Calculated properties

1. ZnGeN2 in P2_1/c, uniaxial strain ε = +1% along [100]: DFT-PBE reciprocal of the direction-averaged inverse hole effective mass 0.576 m0, energy difference ΔE with respect to the unstrained lattice 0.644 meV per atom, longitudinal stress in uniaxial tension (+) or compression (−) 1.779 GPa
2. H2TaNbSe6 in Fm-3m, at 4 GPa: WC electronic DOS in a window of about ±0.2 eV centered on the Fermi energy 0.907 states/eV per atom
3. ZnSnO2 in P4mm: DFT (LDA) average volume per atom 15.9 Å³ per atom
4. LiAgCl2 in R-3m: HSE06+D4 computed lowest direct band-gap energy E_dir 4.511 eV
5. AuAg3In2 in P-6m2, +2.4% biaxial strain in the (0001) plane: DFT-PBEsol a-axis length 4.840 Å, c lattice constant 5.656 Å, density 10.86 g/cm3, mean nearest-neighbour (NN) spacing 2.796 Å, shortest Ag–neighbor distance in the first coordination shell 2.794 Å, distance from Ag to its farthest first-shell neighbor 3.138 Å
6. SnSiO4 in P2: DFT-PBE mean distance between the tin site and the 4 closest atoms 1.955 Å
7. Ba2LaRuO6 in P-1: DFT (r2SCAN) average volume per atom 15.7 Å³ per atom [expt.: volume 15.59 Å³/atom (diffraction)]
8. WMo2GeSi5 in Cm, uniaxial strain ε = -3.6% along [010]: DFT (LDA) electronic DOS in a window of about ±0.2 eV centered on the Fermi energy 0.105 states/eV per atom